Calculated properties

With r2SCAN+D3(BJ), we obtain for SrBa2Cl6 (P-62m) (on the lattice of Ba2SrBr6) a directional harmonic mean hole mass ⟨1/mh*⟩⁻¹ of 1.622 m_e.
With DFT-r2SCAN, we obtain for L21 AlFeCo2 (+2.4% biaxial strain in the (110) plane, other dimensions held) a near-Fermi-level density of states (DOS, window half-width ≈ 0.2 eV) of 0.407 states/eV per atom, a mean Fermi velocity ⟨vF⟩ of 4.615 10⁵ m/s, an electron spin polarization in an energy window around EF of -7.60 %, a maximum atom-resolved spin moment of 2.986 μ_B, an orbital moment of the most magnetic element of 0.039 μ_B and an energy difference ΔE with respect to the unstrained lattice of 19.11 meV/atom. When CoFe0.5Al0.5 (Pm-3m) is measured, the ordered moment is 2.68 μB (film, 10 nm, for Fe, 300 K, XMCD sum rules).